Calculated properties

| formula | space group | system | theory | calculated lowest direct band-gap energy E_dir [eV] | measured |
|---|---|---|---|---|---|
| FeSi-type RuSi | - | biaxially strained by -1% in the (111) plane | PBE0 | 1.465 | unstrained RuSi (P213): band gap = 0.26 eV (electrical transport) |
| AgCuIn2Se4 | I-4 | at 4 GPa | hybrid DFT (HSE06) | 0.961 | AgCuIn2Se4 (alloy, I-42d): band gap = 1.14 eV (film, optical absorption) |
| Cs2LiAuF6 | I4/mmm | - | DFT (LDA) | 1.489 | - |
| KRbMg2P2 | P4mm | - | N12-SX | 2.466 | - |
| ScIn3AlN5 | R3m | - | DD-RSH-CAM | 1.651 | - |
| Cs2Al2P2S | C2/m | +1% biaxial strain in the (001) plane | TASK | 3.247 | - |
| CsRbSrTe2O8 | R3m | - | TASK | 4.386 | - |
| Zn2Mg2SeTe3 | R3m | uniaxial strain ε = -1% along [11-20] | GW (G0W0 from r2SCAN) | 2.765 | - |
| YAl2CNO | R-3m | keeping the ScAl2CNO lattice | DFT (r2SCAN) | 1.261 | - |
| Na2ZnHfSeS3 | Cm | - | B1WC | 2.988 | - |
| MgZn2O3 | I-4m2 | P = 10 GPa | M06-SX | 3.689 | MgZn2O3 (alloy, P63mc): band gap = 3.99 eV (film, optical transmission) |
| AuGaS2 | P42/m | - | DFT (r2SCAN) | 3.496 | - |
| Al4CO4 | Cmc21 | biaxially strained by +0.5% in the (001) plane | HISS | 5.963 | - |
| ordered Cd0.5Zn0.5S | R3m | uniaxial strain ε = -1.6% along [0001] | DFT-PBEsol | 1.301 | - |
| MgHfN2 | I41/amd | +2.4% uniaxial strain along [100] | hybrid DFT (HSE06) | 1.743 | - |
| SrCd2O3 | P-3m1 | - | DD-r2SCANH | 2.705 | - |